Computed values

CrB in Cmcm, [010] axis strained uniaxially by -2% by r2SCAN meta-GGA → longest center-to-vertex distance in the B coordination polyhedron 1.766 angstrom, average strain perpendicular to the loading direction 0.461 %
TiTaNb2N4 in P3m1, (0001) biaxial strain, ε = +1.5% by r2SCAN meta-GGA → ε_zz (z normal to the (0001) plane) -0.695 %
TiNi in P4/nmm, pressure: 7.5 GPa by PET-OMAD-S (machine-learned potential) → volume per atom 13 A^3/atom; vs experiment: TiNi (P21/m) at ambient pressure: volume 13.73 Å³/atom (diffraction)
wurtzite AlSb, (10-10) biaxial strain, ε = -2.25% by DFT (PBEsol) (remark: doubtful) → ε(0) 13; vs experiment: unstrained AlSb (cubic, F-43m): static permittivity 11.21
TiSiC2 in P3m1 by r2SCAN meta-GGA → C13 106.5 GPa, C33 376.8 GPa, C44 53.91 GPa, Voigt-Reuss-Hill Poisson ratio ν_VRH 0.298, longitudinal sound speed in the polycrystalline material 9.399 km/s, transverse sound velocity v_t of the polycrystalline aggregate 5.040 km/s
Sr3SO6, 2D form by PBE0@PBE → electron affinity χ 1.0 eV
LaP5 in P21/m, +1.5% biaxial strain in the (001) plane by DFT (PBEsol) (remark: doubtful: this method may have relaxed the cell to another structure than the given one) → volume per atom 20 A^3/atom
kyanite (Al2SiO5) by PET-MAD-S 1.6 (machine-learned potential) → volume per atom 9 A^3/atom; vs experiment: volume 9.19 Å³/atom (diffraction)
Zr2SnSiO8 in I-4m2, +2% biaxial strain in (001), no Poisson relaxation by DFT (PBE) → effective mass of electrons 0.71 m_e
TiVGa5 in Pmc21, (010) biaxial strain, ε = +1% by DFT (PBE) → density of states N(E) averaged over approximately E_F ± 0.4 eV 0.523 states/eV per atom, E(ε) − E(0) 2.205 meV/atom, half-trace of the in-plane stress tensor (compression negative) 2.248 GPa
Ga4SbAs2P in P-42m by DFT (PBEsol) → volume per atom 23 A^3/atom
LiAg3O2 in Ibam by DFT (PBE) → longest center-to-vertex distance in the O coordination polyhedron 2.150 angstrom